Computed values

Crystal; Space group; System; Functional; Remark; Result; measured
TiTaAl2; Pmmm; (110) surface, 6.9 Å film; PBE; doubtful: it includes the strain energy of another functional's geometry; surface energy 1.85 J/m²; -
intermetallic NbW₂Mo₂ (010) surface; Fmm2; 4.5-Å-thick slab; PBEsol; -; work function 4.60 eV; -
ordered Mg₀.₅Zn₀.₅O (112̄0) surface; R3̄m; 6.0-Å-thick slab; PBE0@PBE; -; calculated band gap 3.51 eV; Mg0.5Zn0.5O (alloy, P63mc): band gap = 4.5 eV (film)
YAuMg; P-62m; -; PBEsol; -; volume 21.6 Å³ per atom; -
CoSb₃ skutterudite; -; neutral Sb antisite on the Co site (SbCo), Sb-rich limit, 32-atom supercell; r2SCAN; doubtful; formation energy 3.48 eV; -
LiAgTaNbTe₆; Cm; -; PET-OMat-S (machine-learned potential); -; bulk modulus 42 GPa; -
lanthanum scandium oxide (LaScO₃); C2/m; -; SevenNet-l3i5 (machine-learned potential); -; volume 16.5 Å³ per atom; LaScO3 (Pnma): volume = 13.31 Å³/atom (diffraction)
ordered Ge₁.₅Si₁.₅N₄; R3; substitutional O on the N site (ON) (next to 3 Si), substitution level 1/16; PW91; -; "calculated widest gap near the Fermi level 2.733 eV; calculated gap between filled and empty levels 0.000 eV"; -
lead tin bromide (PbSnBr₆); R3; 2D sheet, 1 monolayer; PBE+D3(BJ); doubtful; ionization energy 6.93 eV; -
C; Fd3̄m; Si substitutional (SiC), substitution level 1/54; PET-OMat-S+D3(BJ) (machine-learned potential); -; substitution energy 4.19 eV; -
hexagonal Gd₂O₃ (0001) surface; P3̄m1; 17.9-Å-thick slab; PBE; -; ionization energy 5.87 eV; -
2H-SiC; P63mc; (11-20) surface, 12.3 Å film, hydrogen-capped; PBE; doubtful: it includes the strain energy of another functional's geometry; surface energy relative to the bulk and H2 molecules -0.110 J/m²; -
Ac₄O₄Br₃Cl; I4mm; -; PBEsol; -; formation energy -3.14 eV per atom; -
hexagonal diamond Sn (0001) surface; P6₃/mmc; H-terminated 3.8 Å slab; PBEsol; -; ionization energy 4.90 eV; -
MgZn3O4; P3m1; (11-20) surface, 6.5 Å film; PBE; doubtful: it includes the strain energy of another functional's geometry; surface energy 1.20 J/m²; -
zinc tungsten oxide (ZnWO₄); C2/c; 2D sheet, 3 layers thick; r²SCAN0; -; ionization energy 9.34 eV; -
ordered Si₀.₅Sn₀.₅; Cm; -; PBE; doubtful; density of states within about 0.2 eV of the Fermi level 0.066 states/eV per atom; -
α-LiGaO₂ (112̄0) surface; -; 7.3-Å-thick slab; SevenNet-0 (machine-learned potential); -; surface energy 1.38 J/m²; -
intermetallic AgCu₅Sn₂; Pmm2; neutral Cu-site vacancy (VCu) (site 3 of 3), 32 atoms per supercell; r2SCAN; -; density of states within about 0.4 eV of the Fermi level 0.271 states/eV per atom; -
scandium indium nitride (Sc₅In₂N₇); C2/m; substitutional O on the N site (ON) (next to 6 Sc), substitution level 1/14; r2SCAN; -; "calculated widest gap near the Fermi level 1.472 eV; calculated gap between filled and empty levels 0.000 eV"; -
intermetallic CoRuAl₂; P4/mmm; -; PBEsol; -; formation energy -0.62 eV per atom; -
tetragonal SnP; -; -; PET-OMAD-S (machine-learned potential); -; volume 21.6 Å³ per atom; -
ordered Hf₀.₅Ti₀.₅Si; Pmn2₁; -; PBE; -; density of states within about 0.2 eV of the Fermi level 0.265 states/eV per atom; -
Ni2B; I4/mcm; (101) surface, 8.1 Å film; PBE; -; surface energy 2.25 J/m²; -
MnBiSbTe₄; -; substitutional Si on the Sb site (SiSb) in a sheet, substitution level 1/4; PBE; doubtful; work function 4.39 eV; -
hafnium zirconium titanium nitride (Hf₃ZrTi₂N₆); C2/m; -; SevenNet-0 (machine-learned potential); -; formation energy -1.77 eV per atom; -
InAlPSb; R3m; (11-20) surface, 8.5 Å film; r2SCAN; -; electron affinity 3.92 eV; -
ordered CsCl₀.₅Br₀.₅; R3̄m; substitutional S on the Br site (SBr), substitution level 1/7; PBEsol+D3(BJ); -; "net spin moment of the cell 1 μB; largest spin moment on one atom 0.871 μB"; -
WSTe; R3m; 2D sheet, 4 layers thick; r²SCAN+D3(BJ)-ATM; -; cleavage energy 0.54 J/m²; -
intermetallic Fe₉Co₇; Pm3̄m; substitutional Mn on the Fe site (MnFe) (next to 8 Fe), Mn doping level: 11.1%; WC; -; "density of states within about 0.4 eV of the Fermi level 0.739 states/eV per atom; spin polarisation near the Fermi level -23.43 %; net spin moment of the cell 36.13 μB; largest spin moment on one atom 2.735 μB"; -
Mn2NiZn; P4/mmm; (110) surface, 8.2 Å film; PBEsol; -; work function 4.59 eV; -
scandium indium nitride (Sc₆InN₇); C2/m; substitutional S on the N site (SN) (site 2 of 4), substitution level 1/14; optB86b-vdW; -; "calculated widest gap near the Fermi level 0.491 eV; calculated gap between filled and empty levels 0.000 eV"; -